First-principles data

According to SevenNet-0 (machine-learned potential), cesium zinc bismuth bromide (CsZnBiBr6) (space group P312, trigonal) has a bulk modulus of 12 GPa.
Experimentally, unstrained SiP (Cmc21) has a volume of 20.64 Å³/atom (293 K, diffraction). At the r²SCAN+D3(BJ) level, SiP (silicon phosphide) (space group R-3m, rhombohedral) (-1% biaxial strain in the (0001) plane) shows a volume of 19.9 Å³/atom.
According to r²SCAN+D3(BJ), Ir (iridium) (-0.8% biaxial strain in the (111) plane) has a resistivity times mean free path, ρλ (in the basal plane) of 3.709 10⁻¹⁶ Ω m², a resistivity times mean free path, ρλ (along c) of 3.625 10⁻¹⁶ Ω m², an energy relative to the unstrained cell of 4.895 meV/atom and a mean in-plane stress, positive in tension of -7.111 GPa.
At the DFT-r2SCAN level, InSSeTi (space group R3m, rhombohedral) (on the lattice of ZrInSeS) shows a density of states within about 0.2 eV of the Fermi level of 0.807 states/eV per atom and a mean Fermi velocity of 2.824 10⁵ m/s.
At the DFT-PBEsol level, ZrNi2Al intermetallic (space group P63/mmc, hexagonal) shows an energy of formation of -0.65 eV/atom.
According to DFT (LDA), NaScCdCl6 (space group P3) has a volume of 19.8 Å³/atom.
According to SOGGA, Ba2F5 (space group Ibam) has a density of states within about 0.4 eV of the Fermi level of 0.949 states/eV per atom.
According to DFT-r2SCAN, Ga2N4SiZn (space group I-42m, tetragonal) (on the lattice of ZnIn2SiN4) has a lowest optical phonon at the zone centre (negative if imaginary) of 153.1 cm⁻¹, a mean electronic relative permittivity of 5.867 and a long-wavelength refractive index (mean over directions) of 2.422.